Simulation summary

Q: What does PET-OMAD-S (machine-learned potential) give for HfZrB4 in P6/mmm?
A: The Voigt–Reuss–Hill shear modulus is 206.0 GPa, the Young's modulus (Voigt–Reuss–Hill average) is 472.1 GPa, the C11 is 526.8 GPa, the C12 is 50.05 GPa, the C13 is 123.4 GPa and the C33 is 362.6 GPa.
Experimentally, HfZrB4 (alloy, P6/mmm) has a Young's modulus of 528.2 GPa (98% dense, micro-indentation).